Computed values

| formula | symmetry | system | method | result | experiment |
|---|---|---|---|---|---|
| MgSiS3 | R-3 | - | PBEsol | enthalpy of formation -0.91 eV per atom | - |
| Hf3Si4C7 | R3m | - | SevenNet-0 (machine-learned potential) | elastic constant C44 32.42 GPa; isotropic Poisson ratio (VRH) 0.357; longitudinal acoustic velocity (polycrystalline average) 6.298 km s⁻¹; polycrystalline transverse sound velocity 2.973 km s⁻¹; Debye temperature (elastic) 427.8 K | - |
| BaPdAlGa | R3m | on the lattice of BaPdZnGa | PBEsol | mean density of states in a window of roughly ±0.2 eV centred on E_F 0.721 states/eV per atom; average v_F 3.706 10⁵ m/s; direction-averaged Drude plasma frequency 4.069 eV; in-plane Drude plasma frequency 4.489 eV; directionally averaged resistivity–mean free path product 16.18 10⁻¹⁶ Ω m²; in-plane ρλ product 16.02 10⁻¹⁶ Ω m² | - |
| Mg2HfO4 | Fd-3m | at 16 GPa | vdW-DF-cx | calculated direct gap E_g,dir 5.204 eV | - |
| C9Si | R3m | - | PET-OMat-S (machine-learned potential) | elastic constant C44 319.6 GPa; isotropic Poisson ratio (VRH) 0.139; empirically estimated Vickers hardness 49.36 GPa; longitudinal acoustic velocity (polycrystalline average) 15.07 km s⁻¹; polycrystalline transverse sound velocity 9.754 km s⁻¹; Debye temperature (elastic) 1700 K | - |
| PdAl5 | I4/mcm | - | PBEsol | wavenumber of the lowest-lying optical phonon at the Brillouin zone centre (negative if imaginary) 116.3 cm⁻¹; 300 K lattice-scattering resistivity in the basal plane 20.30 micro-ohm cm; phonon-limited resistivity along the c axis at room temperature 8.202 micro-ohm cm; λ_ep 0.265; electron MFP at room temperature 14.41 nm | - |
| CsLuS2 | P63/mmc | - | B3PW91 | calculated energy band gap 3.48 eV | - |
| Sr2ScTaO6 | P4/mmm | - | LAK | volume 13.6 Å3/atom | - |
| InGa3NP2As | Pmm2 | -1.5% (001) biaxial strain | PBEsol | total energy per atom referenced to zero strain 3.646 meV atom⁻¹; mean in-plane stress σ_∥ (positive = tensile) -2.051 GPa | - |
| Ba3As2O8 | R-3m | - | HSE06+BSE | lowest direct exciton binding energy 1.311 eV; refractive index at λ = 589 nm from the Bethe–Salpeter equation 1.862 | - |
| CsKNa2S2 | P4mm | - | PET-OMat-S (machine-learned potential) | shear modulus (VRH average) 9.59 GPa; Hill-averaged Young's modulus 24.89 GPa; elastic constant C11 39.38 GPa; elastic constant C12 7.08 GPa; elastic constant C13 16.34 GPa; elastic constant C33 26.82 GPa | - |
| zinc-blende SrO | F-43m | - | WC | volume 21.2 Å3/atom | SrO (Fm-3m): volume = 17.19 Å³/atom (298 K, diffraction) |
| TiPdZnAl | F-43m | - | HSE03+SOC | volume 14.9 Å3/atom | - |
| Cd3HgS2Se2 | R3m | - | HSE06 | crystallographic density D_x 5.774 g/cm^3; mean nearest-neighbour (NN) spacing 2.582 Å; lattice parameter along the a axis 4.258 Å; c-axis length 41.76 Å; mean Hg-site bond distance (CN = 4) 2.625 Å | - |
| LiAgTa2Se6 | R3 | - | PBEsol | elastic constant C13 46.07 GPa; elastic constant C33 93.52 GPa; elastic constant C44 15.46 GPa; isotropic Poisson ratio (VRH) 0.363; longitudinal acoustic velocity (polycrystalline average) 3.441 km s⁻¹; polycrystalline transverse sound velocity 1.595 km s⁻¹ | - |
| MoAlOCl4 | C2/m | - | r2SCAN+rVV10 | enthalpy of formation -1.39 eV per atom | - |